compound  space group  system  theory  remark  result  measured
Ca2TmMn4O8  Amm2  -  PBE+U  -  a-axis length 3.645 Å; lattice parameter b 4.015 Å; c 28.27 Å  -
monoclinic AlGeSiO6  P2  (001)-plane biaxial strain: -0.8%  LDA  -  a-axis length 5.159 Å; lattice parameter b 5.873 Å; c 5.275 Å; mass density 2.626 g/cc; average nearest-neighbour interatomic distance 1.661 Å; distance from germanium to the closest atom in its first coordination shell 1.723 Å  -
1T-HfSe2  -  (0001)-plane biaxial strain: -1%  PBE+D3(BJ)  -  a-axis length 3.679 Å; c 6.089 Å; mass density 7.829 g/cc; average nearest-neighbour interatomic distance 2.661 Å; distance from selenium to the closest atom in its first coordination shell 2.661 Å; distance from Se to its farthest first-shell neighbor 2.661 Å  unstrained HfSe2 (P-3m1): density 7.46 g/cm³; unstrained HfSe2 (octahedral coordination, P-3m1): a = 3.748, c = 6.159 Å
orthorhombic MoWTa2P4  Pmm2  -  r²SCAN  -  a-axis length 3.273 Å; lattice parameter b 6.503 Å; c 5.674 Å; mass density 10.53 g/cc; average nearest-neighbour interatomic distance 2.478 Å  -
orthorhombic Ta2CSi  Pmmn  at 3 gigapascals  r²SCAN  -  a-axis length 3.067 Å; lattice parameter b 4.762 Å; c 7.579 Å; mass density 12.06 g/cc; average nearest-neighbour interatomic distance 2.239 Å; average first-shell bond length around the Ta site 2.366 Å  -
tetragonal FeTe  P4/nmm  -  rev-vdW-DF2  -  a-axis length 3.616 Å; c 6.474 Å; mass density 7.198 g/cc; average nearest-neighbour interatomic distance 2.566 Å  a = 3.82, c = 6.29 Å (295 K, powder X-ray diffraction), density 6.8 g/cm³ (tetragonal, 298 K)
trigonal ReMoS4  P-3m1  at 2 gigapascals  PBE+D3(BJ)  -  a-axis length 3.121 Å; c 23.40 Å; mass density 6.902 g/cc; average nearest-neighbour interatomic distance 2.389 Å; distance from molybdenum to the closest atom in its first coordination shell 2.391 Å; distance from Mo to its farthest first-shell neighbor 2.392 Å  -
Rb2Ti3CrO9  C2/m  -  PBE+U  -  a-axis length 19.55 Å; lattice parameter b 3.818 Å; c 12.12 Å; β angle of the conventional unit cell 107.2 °  -
orthorhombic Ga2InSc2Y2N7  Imm2  -  r²SCAN  -  a-axis length 3.208 Å; lattice parameter b 4.692 Å; c 22.32 Å; mass density 6.127 g/cc; average nearest-neighbour interatomic distance 2.206 Å; distance from indium to the closest atom in its first coordination shell 2.251 Å  -
rock-salt CaSe  Fm-3m  -  GGA-PBEsol  -  a-axis length 5.876 Å; mass density 3.897 g/cc; average nearest-neighbour interatomic distance 2.938 Å  a = 5.91 Å (rocksalt), density 3.82 g/cm³
ZrTi2PtSi4  Pm  +3% uniaxial strain along [010]  GGA-PBE  -  a-axis length 5.261 Å; lattice parameter b 3.852 Å; c 6.247 Å; mass density 6.535 g/cc; average nearest-neighbour interatomic distance 2.593 Å; distance from zirconium to the closest atom in its first coordination shell 2.687 Å  -
rhombohedral Al7P3As2Sb2  R3m  (0001)-plane biaxial strain: -1.5%  r²SCAN  -  a-axis length 3.988 Å; c 70.23 Å; mass density 3.477 g/cc; average nearest-neighbour interatomic distance 2.425 Å; distance from phosphorus to the closest atom in its first coordination shell 2.365 Å; distance from P to its farthest first-shell neighbor 2.417 Å  -
hexagonal Ni2In  P63/mmc  -  GGA-PBE  -  a-axis length 4.314 Å; c 5.254 Å; mass density 9.106 g/cc; average nearest-neighbour interatomic distance 2.536 Å  a = 4.19, c = 5.15 Å (β, B8)
TiSi2O6  C2  +0.75% biaxial strain in the (001) plane  GGA-PBE  -  a-axis length 9.551 Å; lattice parameter b 5.097 Å; c 5.759 Å; mass density 2.370 g/cc; average nearest-neighbour interatomic distance 1.654 Å; distance from oxygen to the closest atom in its first coordination shell 1.631 Å  -
tetragonal CoMnNa2As2  P-4m2  (110)-plane biaxial strain: -0.8%  GGA-PBEsol  doubtful  a-axis length 3.878 Å; c 6.933 Å; mass density 4.934 g/cc; average nearest-neighbour interatomic distance 2.555 Å; distance from manganese to the closest atom in its first coordination shell 2.366 Å; distance from Mn to its farthest first-shell neighbor 2.366 Å  -
trigonal BiInZnNi  P3m1  -  GGA-PBEsol  -  a-axis length 4.276 Å; c 5.015 Å; mass density 9.365 g/cc; average nearest-neighbour interatomic distance 2.562 Å; distance from bismuth to the closest atom in its first coordination shell 2.697 Å; distance from Bi to its farthest first-shell neighbor 3.256 Å  -
FePd6Au  P4/mmm  +1.5% biaxial strain in the (110) plane  GGA-PBE  -  a-axis length 3.956 Å; c 7.960 Å; mass density 11.89 g/cc; average nearest-neighbour interatomic distance 2.742 Å; distance from palladium to the closest atom in its first coordination shell 2.737 Å; distance from Pd to its farthest first-shell neighbor 2.876 Å  -
monoclinic MnCr2Zn2O8  P2_1/c  -  PBE+U  -  a-axis length 5.353 Å; lattice parameter b 8.803 Å; c 8.857 Å; β angle of the conventional unit cell 118.0 °  -
orthorhombic Sn4SiC3  Pmm2  at 1 gigapascals  rVV10  -  a-axis length 3.013 Å; lattice parameter b 3.539 Å; c 14.39 Å; mass density 5.833 g/cc; average nearest-neighbour interatomic distance 2.233 Å; distance from tin to the closest atom in its first coordination shell 2.121 Å  -
monoclinic SnGe3Se3Te  Pm  (001)-plane biaxial strain: -3%  rev-vdW-DF2  -  a-axis length 4.507 Å; lattice parameter b 3.879 Å; c 11.39 Å; mass density 5.846 g/cc; average nearest-neighbour interatomic distance 2.661 Å; distance from selenium to the closest atom in its first coordination shell 2.581 Å  -
tetragonal SnMn6GeC2  P4/mmm  -  GGA-PBEsol  -  a-axis length 3.793 Å; c 7.588 Å; mass density 8.289 g/cc; average nearest-neighbour interatomic distance 2.048 Å  -
orthorhombic NiPdPtFe  Pmmm  -  GGA-PBE  -  a-axis length 3.673 Å; lattice parameter b 3.843 Å; c 3.868 Å; mass density 12.65 g/cc; average nearest-neighbour interatomic distance 2.658 Å; distance from palladium to the closest atom in its first coordination shell 2.658 Å  -
tetragonal CoCdO3  P4/mmm  -  GGA-PBEsol  -  a-axis length 3.604 Å; c 3.941 Å; mass density 7.114 g/cc; average nearest-neighbour interatomic distance 1.985 Å; distance from cobalt to the closest atom in its first coordination shell 1.802 Å; distance from Co to its farthest first-shell neighbor 1.971 Å  -
monoclinic NiCoF4  P2_1/c  -  GGA-PBEsol  -  a-axis length 5.567 Å; lattice parameter b 4.641 Å; c 5.574 Å; mass density 4.836 g/cc; average nearest-neighbour interatomic distance 1.986 Å; β angle of the conventional unit cell 112.6 °  -